{"compound": "ordered CaHf0.5Zr0.5As2", "space_group": "P2/m, no. 10", "system": "in the Ca2HfZrP4 lattice", "method": "HISS", "calculated band-gap energy [eV]": 0.00}
{"compound": "NaBiZr2O6", "space_group": "Imm2, no. 44", "method": "vdW-DF3-opt1", "atomic volume [Å³/atom]": 13.4}
{"compound": "AuAlSeS", "space_group": "P-1, no. 2", "method": "DFT (PBEsol)", "atomic volume [Å³/atom]": 20.1}
{"compound": "RbTlGe2Cl6", "space_group": "R3, no. 146", "method": "DFT (PBEsol)", "bulk modulus K [GPa]": 9}
{"compound": "K2SrCdCl6", "space_group": "Fm-3m, no. 225", "method": "AK13", "electron band mass [mₑ]": 0.74}
{"compound": "CsLiMnTe2", "space_group": "I-4m2", "method": "HSE06 hybrid DFT", "remark": "not the ground state", "calculated band-gap energy [eV]": 2.27}
{"compound": "InGa3PBi3", "space_group": "Pmm2, no. 25", "method": "r2SCAN meta-GGA", "DOS within ~0.2 eV of EF [states/eV per atom]": 0.081}
{"compound": "Mo3WN4", "space_group": "P-6m2", "system": "+1.6% uniaxial strain along [11-20]", "method": "MGGAC", "calculated band-gap energy [eV]": 0.00}
{"compound": "Ag2GeS3", "space_group": "Cc, no. 9", "system": "+0.5% isotropic strain within the (010) plane", "method": "HSE06 hybrid DFT", "calculated direct band gap [eV]": 1.549, "elastic strain energy [meV atom⁻¹]": 0.226, "average in-plane stress (tensile positive) [GPa]": 0.371, "measured": "unstrained Ag2GeS3 (Cmc21): smallest direct gap 2.13 eV (powder, UV-vis diffuse reflectance)"}
{"compound": "SrRhZn", "space_group": "P4/nmm, no. 129", "method": "PET-MAD-S 1.6 (machine-learned potential)", "elastic modulus C44 [GPa]": 33.96, "νH": 0.281, "longitudinal sound speed in the polycrystalline material [km s⁻¹]": 3.465, "aggregate shear-wave velocity VS [km s⁻¹]": 1.913, "Debye temperature from elastic constants [K]": 225.0}
{"compound": "SnGeSi", "space_group": "P3m1", "system": "+2% biaxial strain in the (0001) plane", "method": "DFT (PBEsol)", "atomic volume [Å³/atom]": 26.3}
{"compound": "ordered In0.5Ga0.5P0.5Sb0.5", "space_group": "Pmn2_1, no. 31", "system": "in the InGaAsSb lattice", "method": "DFT (PBEsol)", "calculated band-gap energy [eV]": 0.00}
{"compound": "Al5N2P2Sb", "space_group": "R3m, no. 160", "system": "uniaxial strain ε = +2.25% along [11-20]", "method": "r2SCAN meta-GGA", "cell parameter a [Å]": 3.595, "lattice constant c [Å]": 46.23, "D_calc [g/cm^3]": 3.287, "mean NN distance [Å]": 2.111, "min. Al–1NN distance [Å]": 1.859, "maximum first-shell Al–neighbour separation r_max [Å]": 2.356}
{"compound": "Nb4ZnGeC2", "space_group": "P-6m2, no. 187", "method": "SG4", "atomic volume [Å³/atom]": 14.1}
{"compound": "Cu2VTeS3", "space_group": "Cm, no. 8", "method": "mBEEF", "DOS within ~0.2 eV of EF [states/eV per atom]": 0.551}
{"compound": "ZrRu2Si", "space_group": "Fm-3m, no. 225", "method": "HSE06 hybrid DFT", "calculated band-gap energy [eV]": 0.94}